La4ZrSi2O12 [R-3] ((0001) biaxial strain, ε = -1.6%) was studied in SevenNet-l3i5+D3(BJ) (machine-learned potential), where its average volume per atom equals 11.6 Å^3/atom. Within MACE-MPA-0 (machine-learned potential), tetragonal BaTiO3 [P4mm] ((100) biaxial strain, ε = +0.5%) is found to have an average volume per atom of 13.5 Å^3/atom. As measured, unstrained BaTiO3 (P4mm) has a volume of 12.86 Å³/atom (diffraction). FeNi3Si2 [P-3m1] was studied in PBE, where its average volume per atom equals 11.0 Å^3/atom. FePt [Pm-3m] was studied in r²SCAN (remark: not the ground state), where its average volume per atom equals 14.2 Å^3/atom. When FePt (P4/mmm) is measured, the volume is 13.70 Å³/atom (diffraction). FeTaO4 [F222] (uniaxial strain ε = -1.6% along [100]) was studied in PET-OMat-S (machine-learned potential), where its average volume per atom equals 12.8 Å^3/atom. GePbC2 [R3m] was studied in r2SCAN+rVV10, where its average volume per atom equals 15.3 Å^3/atom. rhombohedral B4C [R-3m] was studied in r2SCAN+SOC, where its average volume per atom equals 7.4 Å^3/atom. Within PET-OMat-S (machine-learned potential), NbWMo2 [Cmm2] (uniaxial strain ε = -1.5% along [100]) is found to have an average volume per atom of 16.3 Å^3/atom. Within PBE, Ru [Im-3m] is found to have an average volume per atom of 14.2 Å^3/atom. Experimentally, Ru (P63/mmc) has a volume of 13.57 Å³/atom (diffraction). Within PBEsol, Na2SnPbI6 [P4/mmm] is found to have an average volume per atom of 46.8 Å^3/atom. Within SevenNet-l3i5 (machine-learned potential), Ba2HfPbO6 [P4/mmm] (uniaxial strain ε = +1.5% along [100]) is found to have an average volume per atom of 15.8 Å^3/atom. ordered SrZr0.5Ti0.5O3 [Amm2] (external pressure of 2 GPa) was studied in PBEsol, where its average volume per atom equals 13.0 Å^3/atom.